{"compound": "B2 TiRu", "space_group": "Pm-3m", "system": "under biaxial strain of +1% in the (001) plane, other dimensions fixed", "method": "GGA-PBEsol", "resistivity at 300 K [μΩ cm]": 5.5}
{"compound": "GaAl2NP2", "space_group": "P3m1", "system": "-2.25% isotropic strain within the (0001) plane", "method": "PBE0", "calculated smallest direct gap [eV]": 1.468}
{"compound": "B4PN3", "space_group": "Cm", "method": "PET-OMAD-S (machine-learned potential)", "bulk modulus [GPa]": 276}
{"compound": "Ga3P2Sb", "space_group": "I-4m2", "method": "WC", "volume [Å³ per atom]": 22.7}
{"compound": "WMoGe2Si2", "space_group": "P4/mmm", "method": "MACE-MPA-0 (machine-learned potential)", "formation energy [eV per atom]": -0.20}
{"compound": "MoNbAlC", "space_group": "P-6m2", "method": "GGA-PBEsol", "density of states within about 0.2 eV of the Fermi level [states/eV per atom]": 0.420, "shear modulus (Hill average) [GPa]": 127.4, "Young's modulus (Hill average) [GPa]": 313.7, "elastic constant C11 [GPa]": 349.6, "elastic constant C12 [GPa]": 86.22, "elastic constant C13 [GPa]": 139.7}
{"compound": "rock salt ZnS", "space_group": "Fm-3m", "method": "MS2", "energy relative to the zinc blende structure [meV/atom]": 289.8}
{"compound": "L12 NbRh3", "method": "PET-MAD-S 1.6 (machine-learned potential)", "bulk modulus [GPa]": 239}
{"compound": "TiRuCN", "space_group": "P3m1", "system": "constrained to the TiNbCN lattice", "method": "GGA-PBEsol", "calculated band gap [eV]": 0.00}
{"compound": "HfTi2C3", "space_group": "P-3m1", "method": "r²SCAN", "elastic constant C33 [GPa]": 495.5, "elastic constant C44 [GPa]": 190.2, "Drude plasma energy (mean over directions) [eV]": 3.780, "Drude plasma energy (in the basal plane) [eV]": 3.747, "Drude plasma energy (along c) [eV]": 3.846, "resistivity times mean free path, ρλ (mean over directions) [10⁻¹⁶ Ω m²]": 24.40}
{"compound": "zinc-blende ZnSe", "space_group": "F-43m", "system": "+2% biaxial strain in the (001) plane", "method": "GGA-PBEsol", "calculated smallest direct gap [eV]": 1.076, "observed": "ZnSe (F-43m): band gap 2.7 eV (p-type)"}
{"compound": "ScYGaN3", "space_group": "P3m1", "method": "PET-OMat-S+D3(BJ) (machine-learned potential)", "shear modulus (Hill average) [GPa]": 75.09, "Young's modulus (Hill average) [GPa]": 198.2, "elastic constant C11 [GPa]": 329.1, "elastic constant C12 [GPa]": 134.2, "elastic constant C13 [GPa]": 91.38, "elastic constant C33 [GPa]": 359.3}
{"compound": "ZnSiN2", "space_group": "R-3m", "system": "under biaxial strain of +1.6% in the (0001) plane, other dimensions fixed", "method": "GGA-PBE", "calculated smallest direct gap [eV]": 2.488}
{"compound": "MgZnSSe", "space_group": "P3m1", "system": "-1.5% isotropic strain within the (0001) plane", "method": "GGA-PBEsol", "calculated band gap [eV]": 1.64}
{"compound": "MgZnO2", "space_group": "P-4m2", "system": "+1% biaxial strain in the (100) plane", "method": "GGA-PBEsol", "bulk modulus [GPa]": 127}
{"compound": "Y2C", "space_group": "R-3m", "method": "LDA", "density of states within about 0.2 eV of the Fermi level [states/eV per atom]": 0.946, "mean Fermi velocity [10⁵ m/s]": 2.299}
{"compound": "TaTiMo", "space_group": "I4mm", "method": "r²SCAN", "density of states within about 0.2 eV of the Fermi level [states/eV per atom]": 1.338, "mean Fermi velocity [10⁵ m/s]": 3.279, "Drude plasma energy (mean over directions) [eV]": 5.347, "Drude plasma energy (in the basal plane) [eV]": 5.987, "Drude plasma energy (along c) [eV]": 3.752, "resistivity times mean free path, ρλ (mean over directions) [10⁻¹⁶ Ω m²]": 6.846}
{"compound": "GaBP2", "space_group": "P3m1", "method": "GGA-PBEsol", "bulk modulus [GPa]": 112}
{"compound": "Ti", "space_group": "P6/mmm", "system": "at a pressure of 12 GPa", "method": "GGA-PBEsol", "remark": "without LO-TO splitting", "highest zone-center phonon frequency [cm⁻¹]": 243}
{"compound": "AlB2-type MgB2", "system": "-1% [11-20] uniaxial strain", "method": "GGA-PBE", "volume [Å³ per atom]": 9.5, "observed": "unstrained MgB2 (P6/mmm): volume 9.68 Å³/atom (diffraction)"}
{"compound": "defect chalcopyrite CdAl2S4", "space_group": "I-4", "method": "GGA-PBEsol", "elastic constant C44 [GPa]": 33.31, "highest zone-centre vibration of the computed cell [cm⁻¹]": 445.5, "Poisson's ratio (Hill average)": 0.270, "longitudinal speed of sound in a polycrystal [km/s]": 4.724, "transverse speed of sound in a polycrystal [km/s]": 2.653, "elastic Debye temperature [K]": 313.2}
{"compound": "calcite-type InBO3", "space_group": "R-3c", "method": "GGA-PBEsol", "mean electron effective mass [electron masses]": 0.43}
{"compound": "alpha-Zr2N2S", "method": "GGA-PBEsol", "volume [Å³ per atom]": 14.2, "observed": "volume 14.43 Å³/atom (diffraction)"}
{"compound": "HfNbN", "space_group": "P3m1", "method": "MACE-MPA-0 (machine-learned potential)", "bulk modulus [GPa]": 207}
{"compound": "B2AsSb", "space_group": "R3m", "system": "+3% isotropic strain within the (11-20) plane", "method": "PET-MAD-S 1.6 (machine-learned potential)", "volume [Å³ per atom]": 16.7}
{"compound": "zinc blende CdSe", "space_group": "F-43m", "system": "at a pressure of 3 GPa", "method": "GGA-PBEsol", "remark": "without LO-TO splitting", "highest zone-center phonon frequency [cm⁻¹]": 184, "observed": "CdSe (zincblende, F-43m) at ambient pressure: zone-centre TO phonon 169 cm⁻¹ (300 K)"}
{"compound": "K2Li2TeS", "space_group": "Imma", "method": "GGA-PBEsol", "density [g/cm³]": 2.745, "mean distance to the nearest neighbour [Å]": 2.822, "lattice constant a [Å]": 6.410, "lattice constant b [Å]": 6.523, "lattice constant c [Å]": 14.57, "mean distance from Te to its 4 nearest neighbours [Å]": 2.835}
{"compound": "NaNbS2", "space_group": "P63/mmc", "system": "-0.5% uniaxial strain along [0001]", "method": "GGA-PBEsol", "remark": "without LO-TO splitting", "highest zone-center phonon frequency [cm⁻¹]": 420}
{"compound": "TiHfC2", "space_group": "I41/amd", "method": "GGA-PBEsol", "volume [Å³ per atom]": 11.1}
{"compound": "WMoIrAg", "space_group": "Pmm2", "method": "GGA-PBEsol", "remark": "without LO-TO splitting", "highest zone-center phonon frequency [cm⁻¹]": 239}
{"compound": "NbWC", "space_group": "Pmn21", "method": "r²SCAN", "density of states within about 0.2 eV of the Fermi level [states/eV per atom]": 0.428, "shear modulus (Hill average) [GPa]": 158.0, "Young's modulus (Hill average) [GPa]": 402.5, "Drude plasma energy (mean over directions) [eV]": 5.243, "resistivity times mean free path, ρλ (mean over directions) [10⁻¹⁶ Ω m²]": 10.84, "Poisson's ratio (Hill average)": 0.274}
{"compound": "α-AlH3", "system": "under biaxial strain of +1.5% in the (0001) plane, other dimensions fixed", "method": "HSE06@PBE", "calculated band gap [eV]": 3.52, "observed": "unstrained AlH3 (R-3c): optical gap 3.72 eV (powder, UV-vis diffuse reflectance absorption edge)"}